formula; symmetry; case; theory; remark; result; measured
ordered Hf3Zr0.5Ti0.5O; #123; -; PBEsol; -; "mean density of states in a window of roughly ±0.2 eV centred on E_F 0.739 states/eV per atom; polycrystalline shear modulus in the Voigt-Reuss-Hill approximation 83.61 GPa; modulus of elasticity (Hill average) 211.0 GPa; C11 241.5 GPa; C12 97.46 GPa; C13 101.9 GPa"; -
ordered Al0.5Ga0.5; #63; lattice parameters set to AlSb values; PBEsol; without LO-TO splitting; ω_max(Γ) 180 1/cm; -
FeGe2SeTe2; #12; -; TM; doubtful: the cell's symmetry or starting geometry may have kept it from a lower structure; "mean density of states in a window of roughly ±0.4 eV centred on E_F 0.463 states/eV per atom; highest spin moment of any atom 2.946 Bohr magnetons"; -
CdHgSe2; P4/mmm; at 0.5 GPa; TM; -; calculated VBM–CBM gap 0.00 eV; -
L12 trinickel silicide; -; under +1.2% shear between [110] and [001]; SCAN; -; "mean density of states in a window of roughly ±0.2 eV centred on E_F 0.533 states/eV per atom; Fermi velocity averaged over the Fermi surface 1.583 10⁵ m/s; elastic strain energy 0.785 meV per atom; shear component of the stress tensor 2.014 GPa"; -
Au3Ag7; C2/m; -; r2SCAN+D3(BJ)-ATM; -; mean density of states in a window of roughly ±0.2 eV centred on E_F 0.246 states/eV per atom; -
Zr3Co2Ga3; #189; -; TASK; -; mean density of states in a window of roughly ±0.2 eV centred on E_F 0.480 states/eV per atom; -
Cs3SF; Pm-3m; -; SevenNet-l3i5 (machine-learned potential); -; "polycrystalline shear modulus in the Voigt-Reuss-Hill approximation 7.40 GPa; modulus of elasticity (Hill average) 19.38 GPa; C11 32.80 GPa; C12 9.00 GPa; C44 5.33 GPa; ν_H 0.309"; -
Hf4MnCu; #123; -; HSE06; doubtful: the run may have ended in a false, metastable or unconverged electronic or spin state; net magnetization 0.01 μ_B/atom; -
C12H4Cl4S4; #14; at 2 GPa; r2SCAN+D3(BJ); -; calculated VBM–CBM gap 2.37 eV; -
SnGe8Si3; #156; -; PET-MAD-S 1.6 (machine-learned potential); -; "C44 32.80 GPa; ν_H 0.248; hardness (Vickers, empirical estimate) 5.979 GPa; longitudinal sound speed in the polycrystalline material 5.020 km/s; transverse elastic wave velocity in the polycrystal 2.907 km/s; Debye characteristic temperature from elastic data 337.0 K"; -
Hf6Zn7; #166; -; MACE-MPA-0 (machine-learned potential); -; volume 17.6 A^3/atom; -
Zr2BAs; #63; -; PBEsol; -; Debye characteristic temperature from elastic data 487.1 K; -
InAl2As3; #44; +2% [001] uniaxial strain; r2SCAN; -; average electron effective mass 0.10 m_e; -
Ta7W; #65; -1% [100] uniaxial strain; r2SCAN; -; "first-shell W bond distance (max.) 2.804 Å; mean lateral strain ε_lat 0.384 %"; -
CaMnTeSO8; #156; lattice parameters set to CaMgTeSO8 values; r2SCAN; -; net magnetization 0.42 μ_B/atom; -
Ni2CoAl4; #123; -; r2SCAN+rVV10; -; calculated VBM–CBM gap 0.00 eV; -
Ge2Pb3ZnO6; #99; -; HSE06; doubtful: it includes the strain energy of another functional's geometry; E_f -0.97 eV per atom; -
CaY2Au2AgIn3; Ima2; -; HISS; doubtful: it includes the strain energy of another functional's geometry; ΔE relative to the Amm2 configuration -5.792 meV per atom; -
C16H22Br6F2N2Sn; #2; -; rVV10; -; volume 12.1 A^3/atom; volume 12.91 Å³/atom (296 K, diffraction)
L12 TiCo3; -; +0.75% [111] uniaxial strain; PBEsol+DMFT; -; "largest long-lived d-shell local moment in the paramagnetic state 0.340 Bohr magnetons; largest instantaneous d-shell moment m_inst 1.616 Bohr magnetons; mass enhancement m*/m 1.636"; -
TaNbS5; #129; -; PBEsol; -; "C44 18.09 GPa; ν_H 0.337; longitudinal sound speed in the polycrystalline material 4.152 km/s; transverse elastic wave velocity in the polycrystal 2.059 km/s; Debye characteristic temperature from elastic data 235.2 K"; -
Cu2InAlSSe3; P1; -; PET-OMAD-S (machine-learned potential); -; volume 21.8 A^3/atom; -
Mg3Zn3Se2Te4; #156; -; HSE06; -; volume 28.9 A^3/atom; -